copper platinum sulfide (CuPtS2) (P-3m1)
functional: MACE-MPA-0 (machine-learned potential)
volume: 16.0 Å3/atom

CdMnSSe (R3m), +2% biaxial strain in the (0001) plane, other dimensions held
functional: SevenNet-0 (machine-learned potential)
E_strained − E_unstrained: 8.465 meV atom⁻¹
average in-plane stress (σ_xx + σ_yy)/2 (tensile > 0): 3.191 GPa

barium strontium hafnium oxide (BaSrHf2O6) (I-42m)
functional: PBEsol
lattice parameter a: 5.788 angstrom
unit-cell parameter c: 8.306 angstrom
mass per unit volume: 8.090 g/cm^3
mean NN distance: 2.199 angstrom

intermetallic Fe5Ni3 (C222), +2% biaxial strain in the (001) plane
functional: PBEsol
DOS within ~0.2 eV of E_F: 0.880 states/eV per atom
spin polarization around the Fermi energy: -52.19 %
largest atomic spin magnetic moment: 2.587 μ_B
E_strained − E_unstrained: 9.623 meV atom⁻¹
average in-plane stress (σ_xx + σ_yy)/2 (tensile > 0): 7.178 GPa

ordered PdGe0.5Si0.5 (P4/mmm)
functional: SevenNet-l3i5 (machine-learned potential)
remark: doubtful: it relaxed to a cell whose proportions differ from the given one's by over 8%
formation energy per atom: -0.24 eV atom⁻¹

Ca2SeSO2 (R3m)
functional: SevenNet-l3i5 (machine-learned potential)
formation energy per atom: -1.61 eV atom⁻¹

Li2Hg2Sn2Sb3As (Fmm2)
functional: SevenNet-l3i5 (machine-learned potential)
volume: 29.4 Å3/atom

fluoroperovskite cesium calcium fluoride, +2% biaxial strain in the (001) plane
functional: HSE06@PBE
theoretical minimum direct energy gap: 8.844 eV

intermetallic W2Pt (Fm-3m)
functional: r²SCAN
min. optical phonon freq. at Γ (imag. as negative): 129.3 cm⁻¹

GaAl2N3 (P3m1)
functional: HSE06@PBE
theoretical E_gap: 4.48 eV
experiment: GaAl2N3 (alloy, P63mc): band gap = 4.87 eV (film, optical transmittance and reflectance)

hafnium tungsten oxide (HfWO5) (Pmma)
functional: r²SCAN
remark: without LO-TO splitting
highest-frequency Γ mode without LO–TO splitting: 978 cm⁻¹

SnTa3CGe3 (Cm)
functional: r²SCAN
mass per unit volume: 11.45 g/cm^3
mean NN distance: 2.302 angstrom
lattice parameter a: 6.329 angstrom
unit cell dimension b: 8.020 angstrom
unit-cell parameter c: 5.315 angstrom
β angle of the conventional unit cell: 106.6 deg

Pb2GeS3 (P3m1)
functional: PBE
remark: doubtful: the gap is so narrow that the bands may be inverted
directionally averaged hole effective mass (harmonic mean): 0.123 m_0

BaNi2P2O8 (R-3), +0.5% biaxial strain in the (10-10) plane
functional: PBEsol
volume: 11.8 Å3/atom
experiment: unstrained BaNi2P2O8 (R-3): volume = 11.91 Å³/atom (diffraction)

rock-salt chromium monotelluride
functional: HSEsol
largest atomic spin magnetic moment: 3.918 μ_B
experiment: CrTe (NiAs type, P63/mmc): ordered moment = 2.45 μB (for Cr)

titanium tantalum carbide (TiTaC2) (R-3m)
functional: PBEsol
volume: 10.5 Å3/atom

lead titanium tin oxide (Pb3Ti2SnO9) (P4/mmm)
functional: PBE0
theoretical minimum direct energy gap: 3.650 eV

ordered Ga0.25Al0.75N (Pm), -1% biaxial strain in the (010) plane
functional: MACE-MPA-0+D3(BJ) (machine-learned potential)
volume: 10.5 Å3/atom

magnesium antimonide (Pn-3m)
functional: HSE06
theoretical E_gap: 0.87 eV
experiment: Mg3Sb2 (α, P-3m1): band gap = 0.82 eV (298 K)

WAg (R-3m)
functional: PBEsol+SOC
DOS within ~0.2 eV of E_F: 0.596 states/eV per atom
mean Fermi velocity ⟨v_F⟩: 5.756 10⁵ m/s

CoZrO3 (R3c), on the lattice of MnZrO3
functional: PBE+U
remark: doubtful: the run may have ended in a false, metastable or unconverged electronic or spin state
largest atomic spin magnetic moment: 2.719 μ_B

Sn2PtS4Se2, 2D slab
functional: HSE06@PBE
ionization energy: 6.78 eV

intermetallic GdPtHgMg (F-43m), at 3 GPa
functional: PBEsol+U
DOS within ~0.2 eV of E_F: 0.564 states/eV per atom
spin polarization around the Fermi energy: 0.41 %
largest atomic spin magnetic moment: 6.926 μ_B

intermetallic WAg3 (I4/mmm)
functional: EAM (force field)
remark: doubtful: it relaxed to a cell whose proportions differ from the given one's by over 8%
bulk modulus B: 126 GPa